Calculated properties

Calculations on Cd5Se4Te [C2/m] with PET-OMat-S (machine-learned potential) yield an incompressibility of 53 GPa.
With MACE-MPA-0 (machine-learned potential), we obtain for InGaPBi [P3m1] an incompressibility of 41 GPa.
With SevenNet-0 (machine-learned potential), we obtain for TiMoRu2Si2 [Pmc2_1] an incompressibility of 197 GPa.
Calculations on Au3AsS3 [R3c] with PET-MAD-S 1.6 (machine-learned potential) yield an incompressibility of 29 GPa.
Calculations on CdCoO2 [P-4m2] with SevenNet-l3i5 (machine-learned potential) (remark: not the ground state) yield an incompressibility of 94 GPa.
In the lab, HgTe (F-43m) shows a bulk modulus of 42.3 GPa. Calculations on cinnabar-type HgTe with LDA (remark: doubtful: it relaxed to a cell whose proportions differ from the given one's by over 8%) yield an incompressibility of 4 GPa.
With MACE-MPA-0 (machine-learned potential), we obtain for VNbO4 [Pmma] an incompressibility of 94 GPa.
With PBE, we obtain for SrB6 [Pm-3m] (on the lattice of LaB6) an incompressibility of 166 GPa.
Calculations on SrCaCd4As4 [C2/m] with PBEsol yield an incompressibility of 54 GPa.
Calculations on Ga3PAs2 [P3m1] with PET-OMAD-S (machine-learned potential) yield an incompressibility of 68 GPa.
Calculations on AuPd [P4/mmm] (on the lattice of AuCu) with PBE yield an incompressibility of 260 GPa.
In the lab, PbSe (Fm-3m) shows a bulk modulus of 47.9 GPa (rock salt, 298 K, high-pressure neutron powder diffraction). With LDA, we obtain for rock-salt PbSe an incompressibility of 59 GPa.
With MACE-MPA-0 (machine-learned potential), we obtain for Pt3Pd4NiSi8 [Pm] an incompressibility of 159 GPa.
Calculations on Sc8AlInN10 [R-3m] with PET-OMAD-S (machine-learned potential) yield an incompressibility of 193 GPa.
With SevenNet-l3i5 (machine-learned potential), we obtain for Ba2SrHf3O9 [P4/mmm] an incompressibility of 160 GPa.
With LDA, we obtain for Rb2PdC2 [P-3m1] an incompressibility of 41 GPa.
With MACE-MPA-0 (machine-learned potential), we obtain for Co2AgCu2 [R-3m] an incompressibility of 130 GPa.
Calculations on B3AlAs2Bi2 [Cm] with PET-OMat-S (machine-learned potential) yield an incompressibility of 76 GPa.
Calculations on full-Heusler Co2MnGa with PBEsol yield an incompressibility of 219 GPa.
Calculations on ScTi6W [P-6m2] with PET-OMAD-S (machine-learned potential) yield an incompressibility of 120 GPa.
In experiments on SrSi2 (P4132), the bulk modulus is 50.3 GPa (SrSi2 type). Calculations on SrSi2 [P4_132] with PET-OMat-S (machine-learned potential) yield an incompressibility of 59 GPa.
With PBEsol, we obtain for In5AlP3As3 [P3m1] an incompressibility of 64 GPa.
Calculations on PtPd2Cd [C2/m] with PET-MAD-S 1.6 (machine-learned potential) yield an incompressibility of 159 GPa.
Calculations on CdAg [Pm-3m] with r²SCAN yield an incompressibility of 89 GPa.
With MACE-MPA-0 (machine-learned potential), we obtain for Hf3VN4 [Pm-3m] (on the lattice of Hf3TiN4) an incompressibility of 257 GPa.
With PBE+D3(BJ), we obtain for InGaSe2 [R3m] an incompressibility of 29 GPa.
As measured, CaO (Fm-3m) has a bulk modulus of 110 GPa (rocksalt (B1), approximate value). With r2SCAN+D3(BJ), we obtain for rock-salt CaO [Fm-3m] an incompressibility of 121 GPa.
With EAM (force field), we obtain for L12 Pt3Pb [Pm-3m] an incompressibility of 113 GPa.
With MACE-MPA-0 (machine-learned potential), we obtain for Ba2ZrRuO6 [Fm-3m] an incompressibility of 162 GPa.
Calculations on Ca2NH [P-3m1] (on the lattice of Ca2NF) with SevenNet-0+D3(BJ) (machine-learned potential) yield an incompressibility of 55 GPa.
With SevenNet-l3i5 (machine-learned potential), we obtain for Sr2PbTiO6 [P4mm] an incompressibility of 57 GPa.
With SevenNet-l3i5+D3(BJ) (machine-learned potential), we obtain for ZrNb2Si3O12 [P1] an incompressibility of 37 GPa.